DFT results

Calculations on rocksalt InN [No. 225] with PBEsol yield an average volume per atom of 12.6 A^3/atom. As measured, InN (P63mc) has a volume of 15.39 Å³/atom (diffraction).
With r2SCAN, we obtain for Zn4SeS2Te [No. 8] an average volume per atom of 22.5 A^3/atom.